Ge4Se3Te (space group Pm), -0.8% uniaxial strain along [010]
functional: r2SCAN+rVV10
m_e*: 0.28 m_0

Cs₂Ba₂STe₂ (space group #12), on the lattice of Cs2Pb2STe2
functional: PBEsol
m_e*: 0.31 m_0

Sc₂TaNbN₄O₂ (space group #6)
functional: PBEsol
reciprocal of the direction-averaged inverse hole effective mass: 1.055 m_0
G_VRH: 57.31 GPa
E_Hill: 156.5 GPa
ν (Hill average): 0.365
longitudinal wave velocity of the polycrystalline aggregate: 6.543 km/s

LiAg₂TaSe₄ (space group #82)
functional: evGW0@r2SCAN
theoretical minimum direct band gap: 2.829 eV

Ca2LiGa3Al4 (space group P-4m2)
functional: PBEsol
mean density of states in a window of roughly ±0.2 eV centred on E_F: 0.229 states/eV per atom
G_VRH: 39.85 GPa
E_Hill: 96.98 GPa
elastic tensor component C11: 99.71 GPa
elastic tensor component C12: 35.76 GPa
elastic tensor component C13: 29.39 GPa

Pt₄Ag₂InGa (space group #123), +2% biaxial strain in the (001) plane
functional: PBEsol
V/N: 16.0 Å3/atom

Pt₃Al₅ (space group #12)
functional: PET-OMat-S (machine-learned potential)
E_f: -0.67 eV atom⁻¹

SiO2 (space group P6222), -1.2% uniaxial strain along [0001]
functional: non-SCC DFTB (tight binding)
V/N: 13.0 Å3/atom
experiment: unstrained SiO2 (P6222): volume = 13.23 Å³/atom (diffraction)

CrPt₆Bi (space group #123)
functional: MACE-MPA-0 (machine-learned potential)
lowest Γ-point phonon frequency excluding acoustic modes (imaginary reported as negative): 45.56 cm^-1

Ti5Sb (space group Cmmm)
functional: PBEsol
V/N: 17.1 Å3/atom

Ba₂HfOS₃ (space group #71), -0.5% biaxial strain in the (001) plane
functional: vdW-DF-cx
theoretical minimum direct band gap: 1.484 eV

Li₂MgCdBi₂ (space group #115)
functional: PBEsol+D3(BJ)
E_f: -0.33 eV atom⁻¹

HfZrTiSe₆ (space group #8), +1% uniaxial strain along [100]
functional: r2SCAN+D3(BJ)
V/N: 24.3 Å3/atom

KRuO₃ (space group #14), +0.5% biaxial strain in the (001) plane
functional: HSE06
unit-cell edge length a: 7.302 angstrom
b-axis length: 5.475 angstrom
c-axis length: 11.58 angstrom
crystal density: 3.074 g/cc
mean distance to the closest neighbouring atom: 1.956 angstrom
shortest center-to-vertex distance in the O coordination polyhedron: 1.713 angstrom

SrLaRu₂Si₂ (space group #99)
functional: HSE06
mean density of states in a window of roughly ±0.2 eV centred on E_F: 0.495 states/eV per atom
G_VRH: 37.55 GPa
E_Hill: 87.81 GPa
elastic tensor component C11: 190.1 GPa
elastic tensor component C12: 61.19 GPa
elastic tensor component C13: 22.06 GPa

CuHgAlSe₃ (space group #8)
functional: SG4
lowest Γ-point phonon frequency excluding acoustic modes (imaginary reported as negative): 30.87 cm^-1

Cd3HgS2Se2 (space group R3m)
functional: r2SCAN0
theoretical VBM–CBM gap: 1.97 eV

Ba₅Ga₅Si (space group #187)
functional: N12
V/N: 28.5 Å3/atom

Li4CdN2 (space group C2/m), +2.4% biaxial strain in the (0001) plane
functional: PBEsol
reciprocal of the direction-averaged inverse hole effective mass: 1.162 m_0
optical transition energy (median): 3.683 eV
strain energy E_s: 4.422 meV per atom
mean biaxial stress (tension positive): 2.981 GPa

BaIn₂ (space group #191)
functional: PBEsol
mean density of states in a window of roughly ±0.2 eV centred on E_F: 0.688 states/eV per atom
Fermi velocity averaged over the Fermi surface: 5.627 10⁵ m/s
G_VRH: 18.95 GPa
E_Hill: 46.72 GPa
elastic tensor component C11: 78.31 GPa
elastic tensor component C12: 19.96 GPa

Mn₂Ga₂S₅ (space group #164), no spin
functional: r2SCAN+rVV10
unit-cell edge length a: 3.552 angstrom
c-axis length: 14.23 angstrom
crystal density: 4.374 g/cc
mean distance to the closest neighbouring atom: 2.248 angstrom
experiment: Mn2Ga2S5 (P-3m1): a = 3.72 Å (295 K, powder XRD); Mn2Ga2S5 (trigonal, P-3m1): density = 3.73 g/cm³

PbHgSi₂P₄ (space group #82)
functional: SOGGA11
remark: doubtful: it includes the strain energy of another functional's geometry
E_f: -0.02 eV atom⁻¹

Mn2GeAl (space group P4/mmm)
functional: PBEsol+SOC
mean density of states in a window of roughly ±0.2 eV centred on E_F: 1.047 states/eV per atom
maximum local spin moment: 1.298 Bohr magnetons
maximum magnitude of the site-projected orbital moment: 0.028 Bohr magnetons

Cs₂LiCrH₆ (space group #164), spins ferromagnetic
functional: SOGGA
maximum local spin moment: 2.857 Bohr magnetons